Calculations on ordered CoSi₀.₅Ge₀.₅ (P2₁) with vdW-DF-cx yield an energy of mixing from CoSi and CoGe in the P213 structure of 25.38 meV/atom. With r2SCAN, we obtain for the (010) surface of ScIn2AlN4 (Cm) (5.1 Å film) an electron affinity of 3.72 eV. Calculations on Ba₃BPO₃ (P6₃/mmc) with r2SCAN yield a lattice constant a of 5.515 Å and a lattice constant c of 13.62 Å. As measured, it has a = 5.502, c = 13.506 Å (diffraction). Calculations on Cs substituting for Ba in BaSrF2I2 (R-3m) (1 in 4) with PBEsol yield a lattice constant a of 4.198 Å, a lattice constant c of 37.11 Å, a mean distance from the doped site to its 6 nearest neighbours of 3.507 Å and a change in volume per atom of -0.366 %. With revPBE, we obtain for a (110) film of GaAs (about 8 Å thick) a computed band gap of 1.06 eV. With PBE, we obtain for Y₄CdAs₄S (R3m) a volume of 32.6 Å³ per atom. With PBE+D3(BJ), we obtain for a neutral vacant selenium site (Va_Se) (site 1 of 2) in TiSnS₂Se₂ (P3m1) (24-atom supercell, referenced to the pure elements) a formation energy of 2.76 eV. With HSE06, we obtain for GaB3Sb3P (R3m) (remark: doubtful: it includes the strain energy of another functional's geometry) an energy of mixing from GaB3P4 and GaB3Sb4 in the P-43m structure of 76.31 meV/atom.